First-principles data

We ran r2SCAN meta-GGA on CrZr2Si2 (P4/mbm, tetragonal) and found that its volume is 17.1 Å³ per atom.
We ran r2SCAN+rVV10 on AuLaSb2 (P4/nmm, tetragonal) and found that its volumetric mass density is 9.23 g cm⁻³, its cohesive energy Ec is 4.28 eV/atom and its DOS at the Fermi level is 0.245 per eV per atom.
When Rh2ScFe3O9 (P6_3/mcm, hexagonal) is calculated with r2SCAN+U, the volumetric mass density is 5.67 g cm⁻³ and the ΔE vs. competing phases is 56 meV per atom.
When Sr4CuO5 (Immm) is calculated with HSE06 hybrid DFT, the calculated Eg^dir is 3.55 eV and the volumetric mass density is 5.26 g cm⁻³.
When Al2TaO5 (P-1) is calculated with r2SCAN meta-GGA, the net spin moment is 0.01 Bohr magnetons per atom.
When Ta2ON2 (Pnma) is calculated with r2SCAN meta-GGA, the ΔEf is -1.79 eV/atom.
When antifluorite Rb2Se (Fm-3m) is calculated with LAK, the net spin moment is 0.00 Bohr magnetons per atom.
We ran r2SCAN meta-GGA on TaInO (R-3m, rhombohedral) and found that its volumetric mass density is 8.86 g cm⁻³, its ΔE vs. competing phases is 135 meV per atom, its cohesive energy Ec is 5.72 eV/atom and its DOS at the Fermi level is 0.48 per eV per atom.
We ran the learned potential PET-OMATPES, at its own relaxed structure and not DFT's on Ni3YSe4 (Pm-3n, cubic) and found that its volume V after geometry optimisation with a machine-learned force field is 18.86 Å³ per atom, its formation energy from a machine learning potential at its own optimized geometries is -0.742 eV/atom and its energy relative to competing phases from a machine-learning potential at its own optimized geometries is 158 meV per atom.
We ran r2SCAN meta-GGA on a (1 1 0) slab of PbMgNa2 (Cmcm, orthorhombic) and found that its surface energy is 0.35 J m⁻².
We ran r2SCAN meta-GGA on CuPt2Fe (I4/mmm, tetragonal) and found that its shear modulus G is 84 GPa and its tensile modulus is 223 GPa.
We ran r2SCAN meta-GGA on HfCuF2 (I-4, tetragonal) (remark: the magnetic order is undecided) and found that its net spin moment is 0.01 Bohr magnetons per atom.
When LaFeAl (P4/nmm) is calculated with r2SCAN+rVV10, the volume is 21.7 Å³ per atom.
When Pd3Ni2 (P4/nmm, tetragonal) is calculated with r2SCAN meta-GGA, the bulk modulus is 193 GPa.
When Co16Mn8Si7As (Fm-3m, cubic) is calculated with r2SCAN meta-GGA, the ΔEf is -0.46 eV/atom.
When a (1 0 1) slab of Ga2CuAgSe4 (I-4, tetragonal) is calculated with r2SCAN meta-GGA, the surface energy is 0.38 J m⁻².
We ran LDA+U on MnCoZn4Ge3Te9 (Cm, monoclinic) and found that its spin-spiral wave vector magnitude q from the generalized Bloch theorem is 358 ° per nm.
When Ta2Ag2Se5 (P2_1/m, monoclinic) is calculated with r2SCAN+rVV10, the ΔEf is -0.59 eV/atom.
We ran r2SCAN meta-GGA on MnHfSi (Pnma, orthorhombic) and found that its ΔEf is -0.72 eV/atom.
When Ba3V2O8 (barium orthovanadate) (R-3m, rhombohedral) is calculated with HSE06 hybrid DFT, the calculated band-gap energy is 5.39 eV. In experiments on it, the optical gap is 3.57 eV (powder, diffuse reflectance edge).
When PbNaCs4NS3 (P1, triclinic) is calculated with r2SCAN meta-GGA, the calculated band-gap energy is 1.22 eV.
We ran HSE06 hybrid DFT on Ba3Sr2La10Al6Mo4O35 (Immm) and found that its calculated Eg^dir is 1.12 eV.
We ran r2SCAN meta-GGA on AlSbSiO6 (P4_2nm, tetragonal) and found that its ΔEf is -2.48 eV/atom.
We ran PBEsol+DMFT at 600 K on Fe4MgO5 (P-1, triclinic) (double counting: following, bands: pbesol, kelvin: 600) and found that its magnetic-ion character at the poorer band edge in DMFT, set to 0 if gapless or if a wide band determines the gap is 0.00 %.
We ran r2SCAN+U on Ti2HfO5 (Cmc2_1, orthorhombic) and found that its maximum local magnetic moment is 0.70 μ_B, its net magnetization is 0.00 T and its min(E_non-FM) − EFM is -4 meV per magnetic atom.
When CrAuF3 (P-1, triclinic) is calculated with r2SCAN+U, the volumetric mass density is 7.81 g cm⁻³, the ΔE vs. competing phases is 67 meV per atom and the DOS at the Fermi level is 0.05 per eV per atom.
We ran r2SCAN+U on WHfO4 (P-1, triclinic) (remark: the magnetic order is undecided) and found that its maximum local magnetic moment is 0.95 μ_B, its net magnetization is 0.29 T and its min(E_non-FM) − EFM is 0.0 meV per magnetic atom.
We ran r2SCAN meta-GGA on a (20-25) slab of Mn3VNb2 (R-3m, rhombohedral) and found that its workfunction is 3.84 eV.
We ran r2SCAN+rVV10 on ordered Hg0.75Cd0.25O (R-3m, rhombohedral) and found that its volume is 16.6 Å³ per atom.
We ran HSEsol on TiLi3CsS4 (P2_1/m, monoclinic) and found that its volume is 24.2 Å³ per atom.
When Hf2CdSrO6 (P4_2/nmc, tetragonal) is calculated with r2SCAN meta-GGA, the volumetric mass density is 8.32 g cm⁻³, the ΔE vs. competing phases is 1 meV per atom and the cohesive energy Ec is 6.48 eV/atom.
We ran r2SCAN+U on Lu2MnO4 (Cccm) and found that its ΔEf is -3.13 eV/atom.